formula	symmetry	system	lab value	functional	remark	result
Al2Ga2MgZnO8	Imm2, No. 44	-	-	r2SCAN+rVV10	-	volume per atom 9.8 Å3/atom
SnGeSeTe	Pmm2, No. 25	copper substituting for germanium, ε_biaxial = -0.75%, strain plane (001) in the ordered-cell basis, Cu doping level 25%	-	GGA-PBEsol	-	a-axis length 4.122 Å; lattice parameter b 5.866 Å; unit cell dimension c 4.452 Å; mean distance between the dopant and its 4 nearest neighbours 2.619 Å; volumetric strain based on volume per atom -0.856 %
tetragonal SnF2(001) surface	-	film 6.2 angstroms in thickness	-	HSE	doubtful: the step to a band edge, which was taken from another method's bands, may not hold here	ionization potential (IP) 6.53 eV
Sr2TiNbO6	I4/m, No. 87	barium substituting for strontium, site fraction 1/6	-	GGA-PBEsol	doubtful: two programs disagree under PBEsol	substitution energy E_sub 0.03 eV
rock-salt PbSe(001) surface	Fm-3m, No. 225	film 15.3 angstroms in thickness	-	PET-OMat-S (machine-learned potential)	-	surface formation energy 0.18 J m⁻²
Sc6AlInN8	Cm, No. 8	-	-	GGA-PBE	-	CBM effective mass 0.34 m0
alpha-Sc(0001) surface	-	film 10.2 angstroms in thickness	-	GGA-PBE	-	DOS within ~0.2 eV of E_F 2.561 states/eV per atom
RhTe2(100) surface	Pnnm, No. 58	film 5.4 angstroms in thickness	-	revPBE	-	WF 4.44 eV
C	-	substitutional phosphorus atom in a sheet, site fraction 1/32	-	r2SCAN+D3(BJ)	-	net spin magnetisation per cell 1 Bohr magnetons; largest atomic spin magnetic moment 0.122 Bohr magnetons
WTiO4	Cmmm, No. 65	-	-	PET-OMAD-S (machine-learned potential)	-	volume per atom 10.7 Å3/atom
BaSrRh4Ge4	C2/m, No. 12	-	-	GGA-PBEsol	-	a-axis length 11.86 Å; lattice parameter b 4.179 Å; unit cell dimension c 8.366 Å; density 7.938 g/cm3; average nearest-neighbor distance ⟨d_NN⟩ 2.605 Å; ∠(a, c) of the conventional cell 110.6 °
InGaS2	R3m, No. 160	sheet, number of layers: 3	-	PBE+D3(BJ)	-	CBM effective mass 0.21 m0
MnP-type PtSi(010) surface	-	film 7.3 angstroms in thickness	-	GGA-PBE	-	surface formation energy 1.42 J m⁻²
WMoGe2Si2(100) surface	C2/m, No. 12	film 12.1 angstroms in thickness	-	BLYP	doubtful: it includes the strain energy of another functional's geometry	surface formation energy 1.05 J m⁻²
BaCu2As2(101) surface	I4/mmm, No. 139	film 7.9 angstroms in thickness	-	GGA-PBEsol	-	average nearest-neighbor distance ⟨d_NN⟩ 2.543 Å; slab thickness between the outermost nuclei 6.664 Å; shortest interatomic contact 2.322 Å
2H beta-GaSe	-	sheet, number of layers: 4	bulk GaSe (P63/mmc): smallest direct gap = 1.97 eV (powder, diffuse reflectance)	HSE06@PBE	-	computed E_g^dir 1.882 eV